First-principles data

Q: What does PBEsol+U give for Al2BiLaO6 (R32)?
A: The calculated minimum direct band gap is 2.691 eV.

Task: estimate the DFT (PBE) result for CaZrRh6Si4 (P6/mmm).
Answer: ΔEf -0.82 eV per atom

Task: estimate the DFT (PBEsol) result for cubic FeBaO3 (ferromagnetic order).
Answer: magnetic moment per atom 0.71 Bohr magnetons per atom
In the lab, FeBaO3 (cubic perovskite, Pm-3m) shows a saturation moment per atom of 0.7 μB (powder, in a saturating field, magnetisation).

Q: What does DFT (r2SCAN) give for an isolated sheet of copper(I) bromide?
A: The ionization energy is 5.43 eV.

Q: What does PBE+D3(BJ) give for palladium disulfide (Pbca) (biaxially strained by -0.8% in the (001) plane)?
A: The average volume per atom is 18.2 Å³/atom.
In experiments on unstrained PdS2 (Pbca), the volume is 18.99 Å³/atom (diffraction).

Task: estimate the DFT (PBEsol) result for rutile-type CaBr2 (P42/mnm).
Answer: average electron effective mass 0.78 mₑ

Q: What does DFT (LDA) give for boron nitride (Fmm2)?
A: The calculated energy band gap is 3.34 eV.
Experiment gives BN (hexagonal, P63/mmc) a band gap of 5.9 eV (direct).

Task: estimate the DFT (PBEsol) result for Zn2Na2SiSe (P4mm).
Answer: second-order elastic constant C33 64.22 GPa and second-order elastic constant C44 7.58 GPa

Task: estimate the MACE-MPA-0 (machine-learned potential) result for PbAg2AsI (P3m1) ((0001)-plane biaxial strain: +1.5%, cell clamped out of plane).
Answer: strain energy 2.856 meV per atom and mean in-plane stress σ∥ (positive = tensile) 0.993 GPa

Task: estimate the hybrid DFT (HSE06) result for SnHfSe4 (P-3m1).
Answer: calculated energy band gap 0.94 eV

Task: estimate the Tersoff (force field) result for SiGe11 (P3m1) ([11-20] axis strained uniaxially by +1.5%).
Answer: strain energy 2.249 meV per atom and uniaxial stress (tension positive) 2.143 GPa

Q: What does DFT (LDA) give for InGaNAs (Pmm2) (-2% biaxial strain in the (100) plane)?
A: The mean density of states in a window of roughly ±0.2 eV centred on EF is 0.189 states/eV per atom and the average electron speed at the Fermi level is 3.921 10⁵ m/s.